Simulation summary

rutile SnO2 in P4_2/mnm, no. 136 by DFT-PBE -> mean atomic volume 12.6 Å3/atom [experiment: volume = 11.92 Å³/atom (diffraction)]
PdTe2 in P-3m1, -3% uniaxial strain along [11-20] by PET-MAD-S 1.6 (machine-learned potential) -> mean atomic volume 25.1 Å3/atom [experiment: unstrained PdTe2 (P-3m1): volume = 23.90 Å³/atom (113 K, diffraction)]
Ta2RuPt in I4/mmm, no. 139 by DFT-PBEsol -> mean atomic volume 15.7 Å3/atom
c-BN by DFT (LDA) -> mean atomic volume 5.8 Å3/atom [experiment: volume = 5.91 Å³/atom (diffraction)]
c-BP, at a pressure of 5 GPa by SevenNet-l3i5+D3(BJ) (machine-learned potential) -> mean atomic volume 11.0 Å3/atom [experiment: BP (F-43m) at ambient pressure: volume = 11.68 Å³/atom (diffraction)]
ordered Al0.75In0.25P in P-43m, no. 215 by DFT-PBEsol -> mean atomic volume 21.6 Å3/atom
TiWPtCu in P4mm, no. 99 by r²SCAN+SOC -> mean atomic volume 14.8 Å3/atom
BaAl4 in I4/mmm, no. 139 by DFT-PBEsol -> mean atomic volume 22.9 Å3/atom
Hf2TaC3 in P-3m1, no. 164 by DFT (LDA) -> mean atomic volume 11.5 Å3/atom
lithium niobite (LiNbO2), (0001)-plane biaxial strain: -0.75% by DFT (LDA) -> mean atomic volume 9.0 Å3/atom [experiment: unstrained LiNbO2 (P63/mmc): volume = 9.66 Å³/atom (diffraction)]
ScInN2 in R-3m by vdW-DF2 -> mean atomic volume 13.2 Å3/atom
Li3Au in Fm-3m, no. 225 by SCAN -> mean atomic volume 14.8 Å3/atom [experiment: volume = 15.64 Å³/atom (diffraction)]
ScAgSe2 in P-3m1, -0.75% biaxial strain in the (0001) plane by rev-vdW-DF2 -> mean atomic volume 21.6 Å3/atom
MgO, (001)-plane biaxial strain: -1.5% by rigid-ion Morse (force field) -> mean atomic volume 9.3 Å3/atom [experiment: unstrained MgO (Fm-3m): volume = 9.35 Å³/atom (300 K, diffraction)]
GaAs, (001)-plane biaxial strain: +3% by DFT-PBEsol -> mean atomic volume 23.4 Å3/atom [experiment: unstrained GaAs (F-43m): volume = 22.59 Å³/atom (diffraction)]
2H-AgAlO2, at a pressure of 8 GPa by DFT-PBEsol -> mean atomic volume 10.5 Å3/atom [experiment: AgAlO2 (P63/mmc) at ambient pressure: volume = 11.09 Å³/atom (diffraction)]
AuZn2 in Fm-3m by DFT-r2SCAN -> mean atomic volume 18.2 Å3/atom
L12 Pt3In, (001)-plane biaxial strain: -0.5% by DFT-PBEsol -> mean atomic volume 15.9 Å3/atom [experiment: unstrained Pt3In (Pm-3m): volume = 15.86 Å³/atom (diffraction)]
B3 BeSe by DFT (LDA) -> mean atomic volume 16.5 Å3/atom
rock-salt RbH in Fm-3m, no. 225 by DFT (LDA) -> mean atomic volume 23.4 Å3/atom [experiment: volume = 27.35 Å³/atom (298 K, diffraction)]
InBPSb in R3m by optB88-vdW -> mean atomic volume 22.9 Å3/atom
zinc-blende ZnS, (001)-plane biaxial strain: +2.4% by DFT (LDA) -> mean atomic volume 19.0 Å3/atom [experiment: unstrained ZnS (F-43m): volume = 19.84 Å³/atom (diffraction)]
Hf2TiZrN4 in I-4m2, no. 119 by PET-MAD-S 1.6 (machine-learned potential) -> mean atomic volume 11.3 Å3/atom
RuNbN2 in P-6m2, no. 187 by PET-OMat-S (machine-learned potential) -> mean atomic volume 10.7 Å3/atom